First-principles data

Experiment gives NaSbTe2 (alloy, Fm-3m) a band gap of 0.47 eV. At the HSE06 hybrid DFT level, NaSbTe2 (R-3m) shows a calculated energy band gap of 1.1 eV.
At the r2SCAN meta-GGA level, rhombohedral Zn$_{11}$Cu$_6$Y$_2$ (R$\bar{3}$m, rhombohedral) shows a cell volume per atom of 15 Å³ per atom.
Experiment gives YSeF (Pnma) a volume of 21.28 Å³/atom (diffraction). At the r2SCAN+D4 level, YSeF (Pnma) shows a cell volume per atom of 21 Å³ per atom.
According to the Wannier-Mott model (on r2SCAN's masses and permittivity), orthorhombic K$_2$Se$_3$ (Immm, orthorhombic) has an exciton radius in the hydrogenic Wannier-Mott model of 11.7 Å and an E$_b$ (Wannier-Mott) of 0.089 eV.